DFT results

Within rVV10, TiV4Si3 in I4/mcm, #140 is found to have a mean density of states in a window of roughly ±0.4 eV centred on EF of 0.833 states/eV per atom.
As measured, Se (P21/c) has a volume of 29.25 Å³/atom (150 K, diffraction). Within r2SCAN meta-GGA, Se in C2/m, #12 is found to have an average volume per atom of 22.9 Å³ per atom.
Within DFT (PBE), cubic antiperovskite Ca3SnO is found to have a lowest optical phonon frequency at Γ (imaginary shown as negative) of 109.1 1/cm.
MoCrSi2 in P21 was studied in DFT (PBE), where its mean density of states in a window of roughly ±0.2 eV centred on EF equals 0.666 states/eV per atom and its spin polarization near the Fermi level equals 14.33 %.
In2Al2SbAs3 in R3m was studied in PET-OMAD-S (machine-learned potential) (remark: without LO-TO splitting), where its ω_max(Γ) equals 351 1/cm.
Within WC, FePtGe2 in P21 (+2.4% biaxial strain in the (001) plane, other dimensions held) is found to have a magnetic moment per atom of 0.00 μB per atom.
Within HSE06@PBE, AlTaO4 in C2/m is found to have a calculated minimum direct energy gap of 6.349 eV.
Sc2GaAlO6 in Cm (at 5 GPa) was studied in DFT (PBE), where its longest Sc bond length in the first coordination shell equals 2.319 Å and its (V − V0)/V0 equals -3.859 %.
Hf2Ti2S7Se in Cm, #8 was studied in r2SCAN meta-GGA, where its E_f equals -1.62 eV atom⁻¹.
Within rev-vdW-DF2, TaNbCN in Cm, #8 is found to have a density of states at the Fermi energy of 0.533 states/eV per atom and a mean Fermi speed of 3.516 10⁵ m/s.
Within r2SCANh, Al3AsSb2 in Imm2, #44 is found to have a calculated electronic band gap of 1.90 eV.
Within DFT (PBEsol), post-perovskite CaRuO3 is found to have a mean density of states in a window of roughly ±0.2 eV centred on EF of 0.670 states/eV per atom.
Ga3Al2Sb2As3 in R3m was studied in DFT (PBE), where its E_f equals -0.25 eV atom⁻¹.
Within DFT (PBE), ReMoN2O2 in Pc, #7 (under an applied pressure of 2 GPa) is found to have an average volume per atom of 10.1 Å³ per atom.
SnGeO2 in P4/nmm, #129 ((001) biaxial strain, ε = -1.5%) was studied in r2SCAN+rVV10, where its strain energy Es equals 5.496 meV/atom and its average in-plane normal stress (+ tensile, − compressive) equals -3.641 GPa.
In3AlO6 in R3, #146 ((0001) biaxial strain, ε = +0.8%) was studied in DFT (PBEsol), where its calculated minimum direct energy gap equals 1.758 eV.
Within DFT (PBE), AlGaAs2 in F-43m is found to have an average volume per atom of 23.6 Å³ per atom.
Experiment gives SiO2 (amorphous) an electron mass of 0.5 m_e (film, tunnelling effective mass, thermally grown thin oxide, Fowler-Nordheim tunnelling). SiO2 in P6222 (+2% uniaxial strain along [0001]) was studied in r2SCAN meta-GGA, where its effective mass of electrons equals 0.52 m_0.
Within DFT (PBE), Ta6Mo in C2/m (+3% uniaxial strain along [010], other dimensions held) is found to have a mean density of states in a window of roughly ±0.2 eV centred on EF of 1.129 states/eV per atom.
Within DFT (PBEsol), Ca3Pb in Pm-3m, #221 ((110) biaxial strain, ε = -2%) is found to have an average volume per atom of 30.1 Å³ per atom.
In the lab, unstrained Mo3Os (Pm-3n) shows a volume of 15.33 Å³/atom (diffraction). Within PET-OMat-S (machine-learned potential), A15 Mo3Os in Pm-3n (+1.2% biaxial strain in the (001) plane) is found to have an average volume per atom of 15.7 Å³ per atom.
Within r2SCAN meta-GGA, GeSiO4 in Fmmm is found to have a lattice parameter a of 5.388 Å, a lattice constant b of 12.82 Å, a cell length c of 13.41 Å, a ρ of 2.363 g/cc and a mean distance to the closest neighbouring atom of 1.642 Å.
Experimentally, IrTe2 (C2/m) has a band gap of 0 eV (a metal, no gap). IrTe2 in Pnnm, #58 was studied in WC, where its calculated electronic band gap equals 0.00 eV.
Within HSE06@PBE, SnZnS2 in R3m, #160 ((0001) biaxial strain, ε = +1.2%) is found to have a calculated minimum direct energy gap of 1.466 eV.